Simulation summary

| Formula | Symmetry | Functional | Mean atomic volume [Å^3/atom] | experiment |
|---|---|---|---|---|
| ordered CdS0.75Se0.25 | Cm, monoclinic | r²SCAN | 26 | - |
| Cd2 Mg1 S1 Se2 | Imm2, orthorhombic | HSE06 | 27 | - |
| MnFe2Ni3 | P4/nmm | MEAM (force field) | 12 | - |
| Zr-Pd compound ZrPd3 | I4/mmm, tetragonal | PET-OMat-S (machine-learned potential) | 16 | ZrPd3 (P63/mmc): volume 15.74 Å³/atom (diffraction) |